Li2BaP2O7 (C2/c): theory against experiment

### Volume
| source | value | notes |
|---|---|---|
| experiment | 12.82 Å³/atom | 293 K, diffraction |
| experiment | 12.45 Å³/atom | diffraction |
| DFT-r2SCAN | 12.42 Å³/atom | calculated |